Simulation summary

Compound, Symmetry, Case, observed, Theory, Remark, Result
W2MoCr, "Fm-3m, cubic", on the lattice of V2MoCr, -, MVS, -, net spin moment 0.0 μB/atom
NbAu5, Cmmm, -, -, MACE-MPA-0 (machine-learned potential), doubtful: it relaxed to a cell whose proportions differ from the given one's by over 8%, atomic volume 18 Å³/atom
Ti2GeN, "R-3m, rhombohedral", -, -, HSE06, -, formation energy per atom -1.2 eV atom⁻¹
MoVTe4, "P-6m2, hexagonal", -, -, optB88-vdW, -, net spin moment 0.2 μB/atom
LiAg2Cu2, "Cmcm, orthorhombic", -, -, r2SCAN, doubtful: the cell and its end members may not have kept one structure, mixing enthalpy with respect to I4/mmm Ag3Cu2 and I4/mmm Li3Cu2 -81.38 meV atom⁻¹
TaMo3, Fm-3m, -, -, r2SCAN+rVV10, -, atomic volume 16 Å³/atom
ordered CdSiP1.5As0.5, "C2, monoclinic", -, -, r2SCAN, -, atomic volume 22 Å³/atom
BaMgSe2, R3m, -, -, TASK, -, hole effective mass (harmonic mean over directions) 0.471 m_0
CsRbLi4Cl6, C2/m, -, -, r2SCAN0+SOC, -, calculated electronic band gap 7.7 eV
SrRhGa, "P4/nmm, tetragonal", -, -, PBEsol, -, average DOS within approximately ±0.2 eV of the Fermi level 0.311 states/eV per atom
B2 FeSi, -, +3% biaxial strain in the (001) plane, -, HSE06, -, minimum optical phonon frequency ω_min at the Γ point (imaginary modes negative) 283.9 cm-1
MgSb2, "I4_122, tetragonal", -, -, r2SCAN, -, maximum zone-centre vibrational frequency of the computational cell 243.4 cm-1
AuSbSn, F-43m, -, -, WC, doubtful, average DOS within approximately ±0.2 eV of the Fermi level 0.346 states/eV per atom
alpha-RuP4, P21/c, -, -, PET-OMAD-S (machine-learned potential), -, B0 149 GPa
PbSi3CGe3, "Pmm2, orthorhombic", -, -, PET-MAD-S 1.6 (machine-learned potential), without LO-TO splitting, highest phonon wavenumber at q = 0 (without LO–TO splitting) 753 cm-1
rhombohedral MoS2, -, +3% uniaxial strain along [11-20], unstrained MoS2 (R3m): volume = 17.61 Å³/atom (diffraction), GFN1-xTB (tight binding), doubtful: it relaxed to a cell whose proportions differ from the given one's by over 8%, atomic volume 18 Å³/atom